DFT results

When MgCu5 in #65 is calculated with MACE-MPA-0 (machine-learned potential) (remark: without LO-TO splitting), the highest-frequency Γ mode without LO–TO splitting is 290 1/cm.
We ran r2SCAN on Cd4STe3 in #38 (remark: without LO-TO splitting) and found that its highest-frequency Γ mode without LO–TO splitting is 238 1/cm.
When Rh2O3(II)-type Ga2O3 ((010) in-plane biaxial strain of +0.5%) is calculated with MACE-MPA-0 (machine-learned potential) (remark: without LO-TO splitting), the highest-frequency Γ mode without LO–TO splitting is 672 1/cm. Experimentally, unstrained Ga2O3 (beta, monoclinic, C2/m) has a highest zone-centre phonon of 767.3 cm⁻¹ (293 K, polarized micro-Raman).
When H3F2 in P1 (at 6 GPa) is calculated with rVV10 (remark: without LO-TO splitting), the highest-frequency Γ mode without LO–TO splitting is 4398 1/cm.
When ZnSnSb2 in #160 is calculated with PET-MAD-S 1.6 (machine-learned potential) (remark: without LO-TO splitting), the highest-frequency Γ mode without LO–TO splitting is 205 1/cm.
We ran PET-OMAD-S (machine-learned potential) on Na2BaSnCl6 in #146 (remark: without LO-TO splitting) and found that its highest-frequency Γ mode without LO–TO splitting is 209 1/cm.
When ScFe2In in #225 is calculated with r2SCAN (remark: doubtful; without LO-TO splitting), the highest-frequency Γ mode without LO–TO splitting is 206 1/cm.
When Y2In2S in #166 ((0001) in-plane biaxial strain of +2%) is calculated with PET-MAD-S 1.6 (machine-learned potential) (remark: without LO-TO splitting), the highest-frequency Γ mode without LO–TO splitting is 302 1/cm.
When InAlGa2P4 in #38 is calculated with PBEsol (remark: without LO-TO splitting), the highest-frequency Γ mode without LO–TO splitting is 413 1/cm.
When YNbO4 in #13 is calculated with r2SCAN+D3(BJ) (remark: without LO-TO splitting), the highest-frequency Γ mode without LO–TO splitting is 809 1/cm. When YNbO4 (M fergusonite (monoclinic), C2/c) is measured, the highest zone-centre phonon is 832 cm⁻¹ (Raman-active modes only, Raman spectroscopy).
We ran MACE-MPA-0 (machine-learned potential) on Mg2Y in #191 (remark: without LO-TO splitting) and found that its highest-frequency Γ mode without LO–TO splitting is 230 1/cm.
When MgIrSb in #216 is calculated with HSE06 (remark: without LO-TO splitting), the highest-frequency Γ mode without LO–TO splitting is 259 1/cm.